First-principles data

r2SCAN+U predicts that TlYCu2F8 (thallium yttrium copper fluoride) in I422 has a calculated min. direct gap of 2.42 eV and a calculated SOC-corrected band gap of 2.41 eV. DFT-HSE06 gives LiTlCrO4 (lithium thallium chromium oxide) in P6_3 a calculated min. direct gap of 3.85 eV, a calculated SOC-corrected band gap of 3.70 eV and a calculated spin-orbit-corrected direct band-gap energy of 3.83 eV. DFT-HSE06 gives PmTb4N5 in I4/m (remark: 4f levels left out) a calculated min. direct gap of 1.04 eV. DFT-HSE06 gives Cs2CuF6 (cesium copper fluoride) in I4/mmm a calculated min. direct gap of 1.98 eV. DFT-HSE06 predicts that Rb3Al2H9 in P63/mmc has a calculated min. direct gap of 4.42 eV and a calculated SOC-corrected band gap of 4.19 eV. DFT-HSE06 gives Sr3Mg2Cu2P4 (strontium magnesium copper phosphide) in P-3m1 a calculated min. direct gap of 1.65 eV and a calculated SOC-corrected band gap of 0.96 eV. DFT-HSE06 predicts that CaSc2O4 (calcium scandium oxide) in Cmcm has a calculated min. direct gap of 4.69 eV and a calculated SOC-corrected band gap of 4.48 eV. DFT-HSE06 predicts that CaSnN2 (calcium tin nitride) in R-3m has a calculated min. direct gap of 2.83 eV, a calculated SOC-corrected band gap of 2.77 eV and a calculated spin-orbit-corrected direct band-gap energy of 2.83 eV. When CaSnN2 (R-3m) is measured, the band gap is 2.3 eV (UV-vis diffuse reflectance). r2SCAN+rVV10 gives NaTlSnBr6 in P-31c a calculated min. direct gap of 1.87 eV and a calculated SOC-corrected band gap of 1.76 eV. DFT-HSE06 gives RbCeTiS4 in P21/m a calculated min. direct gap of 3.12 eV. DFT-HSE06 gives Cu2ZrTe3 (copper zirconium telluride) in C2/m a calculated min. direct gap of 0.52 eV, a calculated SOC-corrected band gap of 0.18 eV and a calculated spin-orbit-corrected direct band-gap energy of 0.42 eV. DFT-HSE06 predicts that ordered W0.75Mo0.25Te2 in P-6m2 has a calculated min. direct gap of 1.24 eV, a calculated SOC-corrected band gap of 0.89 eV and a calculated spin-orbit-corrected direct band-gap energy of 0.92 eV. DFT-HSE06 predicts that K2CaPaSe4 in P2/m has a calculated min. direct gap of 2.22 eV. r2SCAN+rVV10 gives RbPbYO3 (rubidium lead yttrium oxide) in P2_1/m a calculated min. direct gap of 3.23 eV and a calculated SOC-corrected band gap of 3.08 eV. DFT-HSE06 predicts that Ca2AgHgF8 (calcium silver mercury fluoride) in P-1 has a calculated min. direct gap of 3.09 eV and a calculated SOC-corrected band gap of 3.03 eV. GW (G0W0@r2SCAN) predicts that M-LiTa3O8 has a calculated min. direct gap of 5.45 eV, a quasi-particle pole strength at the valence band top of 0.76, a Z_CBM of 0.81, a calculated SOC-corrected band gap of 5.31 eV and a calculated spin-orbit-corrected direct band-gap energy of 5.42 eV.